Calculated properties

DFT (r2SCAN) predicts that LiPd6Pt in Fm-3m has an incompressibility of 170 GPa.

hybrid DFT (HSE06) predicts that Tl3ErSe3 in P21/m (remark: 4f levels left out) has a computed smallest valence-to-conduction band separation at the same k-point of 2.01 eV and a computed energy gap including spin-orbit interaction of 1.26 eV.

HSE06+D3 gives TmAlS3 in Ama2 a ρ of 4.13 g/cm^3 and an energy relative to competing phases of 88 meV/atom.

RPBE gives the (10-11) surface of Mo3Se4 in R-3 a work function φ of 5.10 eV.

DFT (r2SCAN) gives K3SbSe4 in R3c a total magnetic moment per atom of 0.00 μB/atom.

In experiments on Li2O2 (P63/mmc), the bulk modulus is 94.77 GPa (powder, synchrotron XRD in a diamond anvil cell to 57 GPa). DFT (r2SCAN) gives hexagonal dilithium peroxide an incompressibility of 81 GPa.

r2SCAN+D4 predicts that Bi4SeS2 in R-3m has an incompressibility of 35 GPa.

DFT (r2SCAN) gives AgZn3InS5 in P1 a ρ of 4.48 g/cm^3, an energy relative to competing phases of 15 meV/atom and an E_coh of 3.24 eV/atom.

hybrid DFT (HSE06) predicts that CrCu3Si8P12 in P1 has a computed energy gap of 0.63 eV.

the study of adsorption in HSE06 (starting from r2SCAN's structures) gives TaPt2 (001) in Cmcm a HSE06 ΔE_ads(H) of -0.55 eV.

r2SCAN+U predicts that a hydrogen interstitial defect in yttrium ruthenate pyrochlore has an interstitial hydrogen binding energy of -0.49 eV, a lattice volume expansion due to a single hydrogen interstitial of 5.2 Å³ and a net cell magnetic moment change ΔM for one added H atom of 1 Bohr magnetons.

DFT (r2SCAN) predicts that the (21-1) surface of Y2O2(TeO3) in P21/c has a specific surface energy of 0.75 J/m2.

hybrid DFT (HSE06) predicts that K2NaAlP2 in Ibam has a V/N of 25.3 Å³ per atom.

r2SCAN+rVV10 gives BaPd2Sb2 (116) in I4/mmm a work function φ of 3.65 eV.

DFT (PBEsol) gives tetragonal PbTiO3 in P4mm a computed energy gap of 1.70 eV.

r2SCAN, against HSE06's band edges gives Ag on Si's site in Mg2GeSiN4 in Pmn21 a donor energy level below the bottom of the conduction band of 3.87 eV, an acceptor charge transition level referenced to the VBM of 1.62 eV and a deepest defect level measured from the nearest band edge of 1.62 eV.

r2SCAN+U gives Ca3Co16AlO32 in C2 a ρ of 4.63 g/cm^3 and an energy relative to competing phases of 94 meV/atom.

DFT (r2SCAN) gives Ta54S in P4/mmm (no spin) a V/N of 18.0 Å³ per atom.

r2SCAN+rVV10 gives the (100) surface of Cu2GeTe3 in Imm2 a work function φ of 5.01 eV.

r2SCAN+rVV10 gives Li3ScI6 in C2 a ρ of 4.38 g/cm^3, an energy relative to competing phases of 6 meV/atom and an E_coh of 3.17 eV/atom.

DFT (r2SCAN) gives Ta2MoBe2 in P4/mbm an enthalpy of formation of -0.27 eV/atom.

HSEsol predicts that Cu7MgIn8Te16 in I-4 has an enthalpy of formation of -0.40 eV/atom.

Experiment gives CsSmSiS4 (orthorhombic) a density of 3.814 g/cm³ (single crystal, X-ray density). hybrid DFT (HSE06) predicts that CsSmSiS4 in P2_12_12_1 has a ρ of 3.70 g/cm^3 and an energy relative to competing phases of -50 meV/atom.

Measurements on Ba3Y4O9 (R3) find a band gap of 5.59 eV (powder, diffuse reflectance). hybrid DFT (HSE06) gives Ba3Y4O9 in R32 a computed smallest valence-to-conduction band separation at the same k-point of 4.82 eV.